Simulation summary

Task: estimate the r2SCAN result for RbCrI3 (P-1).
Answer: total magnetic moment per atom 0.00 μB/atom

Task: estimate the r2SCAN result for Rb₂GeTeO₆ (R3, #146).
Answer: theoretical E_gap 3.50 eV

Q: What does r2SCAN give for CuCl (I41/a)?
A: The total magnetic moment per atom is 0.00 μB/atom.

Task: estimate the HSE06 result for Au₂BaO₂ (I4₁/amd, #141).
Answer: theoretical smallest direct band-gap energy E_g,dir 2.52 eV

Task: estimate the r2SCAN result for Ga₂NiCoGe (P3m1, #156).
Answer: bulk elastic modulus 151 GPa

Q: What does r2SCAN give for RbSbOF₄ (P-1, #2)?
A: The volume per atom is 16.3 A^3/atom.

Q: What does r²SCAN+U give for GaCrV2O6 (P1)?
A: The theoretical E_gap is 1.23 eV.

Task: estimate the r²SCAN+U+rVV10 result for ordered CoI₀.₇₅Br₀.₇₅Cl₀.₅ (P2, #3).
Answer: highest magnetic moment on any atom 2.55 Bohr magnetons, saturation magnetisation μ_0M_s 0.00 T and E(lowest non-FM order) − E(FM) -27 meV per magnetic atom

Task: estimate the rev-vdW-DF2 result for LiGeP (P3m1, #156).
Answer: total magnetic moment per atom 0.00 μB/atom

Q: What does r2SCAN give for NiLaO₃ (Pm-3m, #221)?
A: The density ρ is 7.33 g/cc, the ΔE vs. competing phases is 22 meV atom⁻¹, the E_coh is 5.89 eV atom⁻¹ and the total DOS at the Fermi energy is 0.10 per eV per atom.
Experiment gives NiLaO3 (rhombohedral, R-3c) a density of 7.219 g/cm³.

Q: What does HSE06 give for tetragonal lead(II) titanate?
A: The volume per atom is 13.6 A^3/atom.
In experiments on PbTiO3 (P4mm), the volume is 12.68 Å³/atom (298 K, diffraction).

Q: What does PBE give for ν-dysprosium orthoborate?
A: The volume per atom is 11.5 A^3/atom.

Q: What does PBE give for RbBiSe2 (R-3m)?
A: The theoretical E_gap is 1.07 eV.

Task: estimate the r2SCAN result for U₃O₅F₂ (C2/m, #12).
Answer: heat of formation -3.72 eV atom⁻¹

Task: estimate the PBE result for L12 TaCo3 (Pm-3m).
Answer: heat of formation -0.24 eV atom⁻¹

Q: What does HSE06 give for HCl₂O₂Br (P2₁, #4)?
A: The theoretical smallest direct band-gap energy E_g,dir is 2.95 eV.

Task: estimate the r2SCAN result for FeGeN₂ (Pna2₁, #33).
Answer: theoretical smallest direct band-gap energy E_g,dir 0.70 eV

Task: estimate the r2SCAN result for Fe₄LaAs₂ (P4₂/mnm, #136).
Answer: total magnetic moment per atom 1.54 μB/atom

Task: estimate the PBEsol+DMFT at 600 K with U = 7.5 eV, J = 0 eV and a fixed double counting, paramagnetic result for CaNi2Pb (P4mm) (u: 7.5, j: 0.0, double counting: fixed, kelvin: 600).
Answer: DMFT-calculated electronic gap of the paramagnet 0.0 eV, correlation-induced mass enhancement calculated with DMFT 1.9, γ per formula unit (DMFT) 27.1 mJ/(mol K²), largest long-time local moment (z component, paramagnetic DMFT) 0.3 Bohr magnetons and largest equal-time local moment along one axis in DMFT 0.99 Bohr magnetons

Q: What does HSE06 give for SnMnLi₂Se₄ (I-4, #82)?
A: The theoretical smallest direct band-gap energy E_g,dir is 2.55 eV.

Task: estimate the r2SCAN result for arsenic(V) fluoride (P6₃/mmc, #194).
Answer: density ρ 3.19 g/cc, ΔE vs. competing phases -227 meV atom⁻¹ and E_coh 3.43 eV atom⁻¹

Q: What does HSE06 with spin-orbit coupling give for TlBO₃ (R-3c, #167)?
A: The HSE06 direct–fundamental gap difference including SOC is 0.52 eV and the spin–orbit lowering of the HSE06 gap E_g is 0.00 eV.

Q: What does r²SCAN+rVV10 give for HfNaON (P2/m, #10)?
A: The heat of formation is -2.21 eV atom⁻¹.

Task: estimate the r²SCAN+U result for layered perovskite NiRb₂F₄.
Answer: volume per atom 16.4 A^3/atom

Task: estimate the LDA result for delta2-molybdenum mononitride.
Answer: total magnetic moment per atom 0.00 μB/atom

Task: estimate the r2SCAN result for BeRh₅Sc₂B₂ (P4/mbm, #127).
Answer: heat of formation -0.88 eV atom⁻¹

Q: What does HSE06 give for CrTlS₂ (R3m, #160)?
A: The E_g (HSE06) is 0.40 eV.

Q: What does r2SCAN give for FeV₄Ge₃ (I4/mcm, #140)?
A: The volume per atom is 13.8 A^3/atom.

Q: What does r2SCAN give for Bi₃YO₆ (R-3, #148)?
A: The theoretical smallest direct band-gap energy E_g,dir is 2.96 eV.

Task: estimate the HSE06 result for K2Lu5Au3O10 (R-3m).
Answer: theoretical E_gap 3.59 eV

Q: What does r2SCAN give for AgAs₂O₆ (C2/m, #12)?
A: The total magnetic moment per atom is 0.00 μB/atom.

Task: estimate the r2SCAN result for AuSiP (R3m).
Answer: shear modulus 43 GPa and Young's modulus E 110 GPa